{"compound": "tetragonal Al₂CuCo", "space_group": "P4/mmm", "system": "-0.75% uniaxial strain along [100]", "method": "DFT (PBE)", "lattice constant c [Å]": 6.004, "density [g/cm³]": 5.871, "mean distance to the nearest neighbour [Å]": 2.503, "shortest distance from Al to its first shell of neighbours [Å]": 2.474, "longest distance from Al to its first shell of neighbours [Å]": 3.202, "mean transverse strain [%]": 0.281}
{"compound": "rhombohedral Nb₂LiKO₆", "space_group": "R32", "system": "at 3 GPa", "method": "HSE06@PBE", "calculated smallest direct gap [eV]": 3.903}
{"compound": "rhombohedral BaB₂SnO₆", "space_group": "R3̄", "method": "DFT (r2SCAN)", "density [g/cm³]": 4.798, "mean distance to the nearest neighbour [Å]": 1.580, "lattice constant a [Å]": 5.048, "lattice constant c [Å]": 17.58, "mean distance from the Ba site to its 6 nearest neighbours [Å]": 2.721}
{"compound": "tetragonal CuRuCo", "space_group": "I4mm", "method": "DFT (PBE)", "calculated band gap [eV]": 0.0}
{"compound": "monoclinic VTiO₄", "space_group": "P2₁/c", "system": "+0.5% biaxial strain in the (001) plane", "method": "DFT (LDA)", "remark": "doubtful", "density of states within about 0.4 eV of the Fermi level [states/eV per atom]": 0.459, "spin polarisation near the Fermi level [%]": 58.49}
{"compound": "mawbyite (H₂PbFe₂As₂O₁₀)", "system": "no spin", "method": "PBEsol+U", "remark": "doubtful: it includes the strain energy of another functional's geometry", "energy relative to the ferromagnetic start [meV per Fe atom]": 2083}
{"compound": "tetragonal V₂NdBaO₅", "space_group": "P4/mmm", "method": "r2SCAN+rVV10", "spin polarisation near the Fermi level [%]": 78.79, "largest spin moment on one atom [μB]": 2.799}
{"compound": "BaCaTi2O6", "space_group": "I-42m", "method": "DFT (PBEsol)", "volume [Å³ per atom]": 12}
{"compound": "hexagonal NiCu₂Te₃", "space_group": "P6̄m2", "method": "DFT (PBE)", "volume [Å³ per atom]": 25}
{"compound": "Be2SnSiN4", "space_group": "Aem2", "method": "DFT (LDA)", "density [g/cm³]": 4.878, "mean distance to the nearest neighbour [Å]": 1.766, "lattice constant a [Å]": 5.991, "lattice constant b [Å]": 5.945, "lattice constant c [Å]": 8.443}
{"compound": "trigonal Hg₂SeTe", "space_group": "P3m1", "method": "DFT (PBE)", "density [g/cm³]": 7.438, "mean distance to the nearest neighbour [Å]": 2.759, "lattice constant a [Å]": 4.573, "lattice constant c [Å]": 7.494, "mean distance from the Hg site to its 4 nearest neighbours [Å]": 2.805}
{"compound": "VOCl", "system": "sheet", "method": "DFT (r2SCAN)", "largest spin moment on one atom [μB]": 1.877}
{"compound": "face-centered cubic Ni", "method": "DFT (PBEsol)", "volume [Å³ per atom]": 10, "lab value": "volume 10.94 Å³/atom (293 K, diffraction)"}
{"compound": "tetragonal Hf₂CaBaO₆", "space_group": "P4/mmm", "method": "MACE-MPA-0 (machine-learned potential)", "remark": "without LO-TO splitting", "top optical phonon [cm⁻¹]": 810}
{"compound": "tetragonal CoCu₆O₄", "space_group": "P4₂/nmc", "method": "DFT (r2SCAN)", "net moment [μB per atom]": 0.0}
{"compound": "trigonal HgCdMgTe₃", "space_group": "P3m1", "method": "PBEsol+D3(BJ)", "calculated band gap [eV]": 0.4}
{"compound": "M'-TaLuO₄", "method": "DFT (PBE)", "remark": "doubtful: it includes the strain energy of another functional's geometry", "energy of formation [eV per atom]": -3.2}
{"compound": "PbHf4C3Ge2", "space_group": "R3m", "system": "at 6 GPa", "method": "r2SCAN+rVV10", "density of states within about 0.2 eV of the Fermi level [states/eV per atom]": 0.372}
{"compound": "orthorhombic PtFeMn", "space_group": "Fmm2", "system": "-4.5% uniaxial strain along [001]", "method": "DFT (PBE)", "remark": "doubtful", "energy relative to the unstrained cell [meV/atom]": 12.29}
{"compound": "Y2In3AlN6", "space_group": "Cm", "method": "vdW-DF-cx", "remark": "doubtful: it includes the strain energy of another functional's geometry", "energy of formation [eV per atom]": -0.7}
{"compound": "tetragonal AlMn₂LuAs", "space_group": "I4mm", "method": "SevenNet-0 (machine-learned potential)", "lowest optical phonon at the zone centre (negative if imaginary) [cm⁻¹]": 95.28}
{"compound": "CuSbS2", "space_group": "Pnma", "method": "PBE+D3(BJ)", "energy of formation [eV per atom]": -0.3, "lab value": "formation enthalpy -126.9 kJ/mol (powder, 298 K, EMF with a Cu+ solid electrolyte)"}
{"compound": "Hf2Ti3N5", "space_group": "R-3m", "method": "MACE-MPA-0 (machine-learned potential)", "volume [Å³ per atom]": 10}
{"compound": "Cd4SSe2Te", "space_group": "Pm", "system": "-0.75% uniaxial strain along [010]", "method": "DFT (PBE)", "volume [Å³ per atom]": 30}
{"compound": "rhombohedral Mg₂AsI", "space_group": "R3m", "system": "at 2 GPa", "method": "DFT (LDA)", "calculated band gap [eV]": 1.0}
{"compound": "tetragonal TaSi₅Ge₆", "space_group": "P4̄m2", "system": "at 4 GPa", "method": "DFT (PBEsol)", "change in volume [%]": -4.417}
{"compound": "rhombohedral Hg₂PCl", "space_group": "R3m", "method": "DFT (PBEsol)", "density of states within about 0.2 eV of the Fermi level [states/eV per atom]": 0.155, "mean Fermi velocity [10⁵ m/s]": 3.845}
{"compound": "trigonal Ga₃In₅Se₆S₂", "space_group": "P3m1", "system": "+1.6% uniaxial strain along [0001]", "method": "r2SCAN+rVV10", "calculated smallest direct gap [eV]": 1.020}
{"compound": "orthorhombic CoFeMn₂", "space_group": "Pmm2", "method": "DFT (PBEsol)", "remark": "doubtful", "density of states within about 0.2 eV of the Fermi level [states/eV per atom]": 1.103, "mean Fermi velocity [10⁵ m/s]": 2.838}
{"compound": "monoclinic NbTi₂ZrSi₈", "space_group": "Pm", "system": "+2% uniaxial strain along [100]", "method": "DFT (r2SCAN)", "longest distance from Nb to its first shell of neighbours [Å]": 2.931, "mean transverse strain [%]": -0.570}
{"compound": "monoclinic Ti₃TaSi₃Ge", "space_group": "Pm", "method": "LAK", "density of states within about 0.2 eV of the Fermi level [states/eV per atom]": 0.445}
{"compound": "rhombohedral CdHgC₂O₆", "space_group": "R3̄", "system": "+3% biaxial strain in the (0001) plane", "method": "PET-OMat-S+D3(BJ) (machine-learned potential)", "energy relative to the unstrained cell [meV/atom]": 9.454, "mean in-plane stress, positive in tension [GPa]": 4.176}